Calculated properties

monoclinic HfO₂, interstitial F atom (Fᵢ) by HSE06 (remark: F_i can rearrange into a lower defect; shallow levels aren't counted) => minimum stable defect charge q -1 e
monoclinic Ga₂O₃, pair made of a Zn dopant on a Ga site and a N dopant on an O site (Zn_Ga–N_O) by HSE06 (remark: the host may rearrange around N_O–Zn_Ga(+4)) => magnetic moment (q = +4) 0 μ_B
CaGa2Se4 [Fddd], Mg on Ga's site, site 32h at 0.08 0.3 0.25 by r2SCAN with HSE06 band edges (remark: further charges may be stable) => ZPL (e⁻ capture at q = 0) 2.57 eV, Franck–Condon shift for electron capture at charge 0 0.51 eV, ⟨ħω⟩ (e⁻ capture, initial q = 0) 24 meV, lower bound on the electron–phonon coupling strength (Huang–Rhys S) for electron capture at defect charge 0 21.4, classical barrier for nonradiative electron capture in the 0 charge state 2.05 eV, PL peak position for radiative electron capture by the 0 charge state 2.06 eV
(001) Ag₂CuTaTe₄ surface [P-42m], terminated by half a plane of Cu over 2 Te by r2SCAN+rVV10 => depth of empty surface states below the conduction band minimum 0.12 eV, azimuthally averaged tensile surface stress 0.1 N/m
(20-1) grossite CaAl₄O₇ surface, terminated by Al over 2 O, from the bulk band edges by HSE06 => electron affinity 1.72 eV
CdAl4Sb4S [R3m], Li on Cd's site, in the growth that favours it most by r2SCAN+rVV10 with HSE06 band edges => midgap formation energy 0.66 eV
(101) LaCu₂Si₂ surface [I4/mmm], terminated by half a plane of La over Cu by r²SCAN => azimuthally averaged tensile surface stress 1.4 N/m
(100) YScO₂S surface [P4mm], terminated by half a plane of ScOS over YO by r²SCAN => outward displacement of the outermost Sc atoms relative to the slab centre -0.10 Å, outward displacement of the outermost O atoms relative to the slab centre -0.04 Å, outward displacement of the outermost S atoms relative to the slab centre -0.33 Å
orthorhombic-I ZrO₂ [Pbca], Sc dopant on a Zr site (Sc_Zr) by HSE06 => (+1/−1) thermodynamic transition level above the valence band edge 1.14 eV, (+1/−1) thermodynamic transition level below the conduction band edge 4.24 eV
Tl₂(IO₃)₃ [P-1], F dopant on an O site (F_O), 2i site at (0.32, 0.84, 0.33) by r2SCAN with HSE06 band edges => number of unpaired electrons (q = +1) 0.00, number of unpaired electrons (q = 0) 1, number of unpaired electrons (q = -1) 0.00
(100) GeS surface [P4/nmm], terminated by half a plane of GeS over GeS, from the bulk band edges by HSE06 => ionisation energy 4.70 eV; vs experiment: GeS (orthorhombic (GeS-type, Pnma)): ionisation energy = 5.7 eV (photoemission)
(100) Co₈Pd surface [I4/mmm], terminated by Co₂Pd over Co by r²SCAN => E_vac − EF 4.55 eV
SrIrPtSn₂ [P4/nmm] by r²SCAN => electronic density of states N(EF) with SO coupling 0.56 per eV per atom
(001) tetragonal Ruddlesden-Popper Sr₃Hf₂O₇ surface, terminated by O over Sr by r²SCAN => outward displacement of the outermost O atoms relative to the slab centre -0.01 Å
Fe₄Pt [I4/m], single aluminum impurity atom by r²SCAN (remark: it replaces Fe; with a chemical potential of -0.06 eV for the replaced atom) => E_sol relative to the pure solute element -0.69 eV
Al₃BiC₃ [R-3m], substitutionally disordered alloy by r²SCAN (remark: The cell didn't keep the structure that is given, since its atoms moved up to 1.6 Å from their sites, so its values are those of a distorted form) => mean atomic volume 14.1 Å3/atom